optB88-vdW gives a (110) slab of tetragonal Al2MnCu (P4/mmm) (6.0 Å slab) a magnetic moment per atom of 0.70 Bohr magnetons per atom.

r²SCAN gives a (001) slab of orthorhombic CdAs (Pbca) (8.2 Å slab) a VBM depth below vacuum of 4.73 eV.

DFT-LDA gives the (11-20) surface of InGaZnO4 (R3m) (8.2 Å film) a calculated minimum direct band gap of 1.583 eV. Experimentally, bulk InGaZnO4 (R-3m) has a band gap of 3.27 eV (powder, optical gap).

SevenNet-0 (machine-learned potential) predicts that monoclinic InPb (C2/m) has a ΔEf of 0.00 eV/atom. In experiments on InPb (alloy, Fm-3m), the formation enthalpy is 2.594 kJ/mol (315 K, liquid tin solution calorimetry).